Simulation summary

Crystal, Space group, System, Functional, Remark, Result, observed
Ni6AlBi, P4/mmm, "neutral Al monovacancy, supercell size: 32 atoms, reference: pure elements", PET-OMat-S (machine-learned potential), -, energy of formation 3.63 eV, -
AgCuI2, P3m1, "(11-20) slab, film thickness 8.6 Å", PBE, -, calculated bandgap energy 1.97 eV, -
TiCoSi, Pnma, "(001) surface, 10.2 Å film", PBEsol, -, vacuum work function 3.81 eV, -
alpha-SnO, -, "freestanding sheet, 4L", PBE+D3(BJ), -, cleavage energy Ecl 0.57 J/m2, -
GeSSe, C2, "substitutional Si on the Ge site, substituted fraction x = 1/12", PW91, doubtful: it includes the strain energy of another functional's geometry, substitution energy -0.85 eV, -
ordered Ge0.5Si0.5O2, Cmmm, "substitutional Cl on the O site (next to 1 Ge and 2 Si), substituted fraction x = 1/16", PBEsol, "doubtful: the moment doesn't fit the electron count, so bands are partly filled on this k-mesh", calculated maximum bandgap in the neighbourhood of the Fermi energy 1.900 eV; calculated E_gap (HOMO-LUMO) 0.000 eV, -
Hf3Rh3SiGe2, P-6, -, PBEsol, -, DOS within ~0.4 eV of EF 0.550 states/eV per atom, -
Sr2Ca2Bi2O, Imm2, "(100) slab, film thickness 7.2 Å", PBE+D3, -, vacuum work function 2.52 eV, -
K2AgBi, Cmcm, -, PBE+D3(BJ), -, orientationally averaged effective hole mass (harmonic average) 1.718 mₑ, -
TiMo3S8, P-6m2, "substitutional Nb on the Mo site (site 2 of 2), dopant: Nb, 16.7%", r2SCAN+rVV10, -, lattice constant a 3.231 Å; c-axis lattice parameter 24.57 Å; average distance from the impurity site to the 6 nearest atoms 2.450 Å; ΔV/V (per-atom volumes) 1.053 %, -
InBr, Cmcm, "substitutional S on the Br site, substituted fraction x = 1/12", PBE, -, lattice constant a 4.691 Å; lattice parameter b 12.55 Å; c-axis lattice parameter 4.396 Å; average distance from the impurity site to the 5 nearest atoms 2.877 Å; ΔV/V (per-atom volumes) -5.569 %, -
gamma′-Ni3Al, Pm-3m, "(111) surface, 8.1 Å film", PBEsol, -, net magnetization 0.19 Bohr magnetons per atom, -
Al3PAs2, I-4m2, "(100) surface, 7.9 Å film", HSE06, -, ionization potential 5.94 eV, -
BiSbSe2Te, R3m, "freestanding sheet, 1-layer-thick film", PBE0@PBE, -, calculated bandgap energy 1.99 eV, "bulk BiSbSe2Te (alloy, R-3m): band gap 0.26 eV (5 K, onset of infrared transmittance)"
AlGa5As6, Cm, -, PET-OMat-S (machine-learned potential), -, formation energy -0.36 eV per atom, -
ordered InP0.4Sb0.6, Imm2, "(100) slab, film thickness 4.4 Å", PBEsol, -, conduction band minimum below the vacuum level 3.68 eV, -